Calculations on Cu2GaS3 (space group No. 9) with derived from r2SCAN and from the RPA on formation and cohesion (on r2SCAN's orbitals) yield a heat of formation per volume by the RPA of 4.93 kJ/cm³.
With DFT-HSE06, we obtain for Ag2ZrTeO6 (space group No. 148) a calculated band gap of 3.5 eV.
With r2SCAN+rVV10, we obtain for the (110) surface of MgCdZn2Te4 (space group I-42m) a surface energy of 0.4 J/m².
Experiment gives LiCuIn2Se4 (alloy, I-42d) a band gap of 1.5 eV. With DFT-r2SCAN, we obtain for LiCuIn2Se4 (space group No. 82) a calculated least direct gap of 0.82 eV.
Calculations on gamma-ZrNiH3 with derived from the RPA on the volume (on r2SCAN's orbitals) yield a density by the RPA of 6.44 g/cm³.
Calculations on AgAlSnTe4 (space group I-4) with DFT-PBEsol yield a net moment of 0.0 μB per atom.
With DFT-HSE06, we obtain for InGeTe3 (space group R-3) a calculated band gap of 1.1 eV.
With DFT-r2SCAN, we obtain for a (30-31)-oriented surface of Mn3Pt (space group No. 194) a surface energy of 1.8 J/m².
Calculations on the (10-1) surface of Ga2AlAsSe3 (space group Cm) with r2SCAN+rVV10 yield a surface energy of 0.7 J/m².
Calculations on γ-Be2(BO3)F with DFT-r2SCAN yield a density of 2.24 g/cm³ and a cohesive energy of 6.32 eV/atom.
Calculations on a (100)-oriented surface of Sr3InP3 (space group No. 62) with DFT-r2SCAN yield an ionization potential of 3.1 eV.
Calculations on V3N2 (space group No. 167) with DFT-r2SCAN yield a shear modulus of 137 GPa and a Young's modulus of 356 GPa.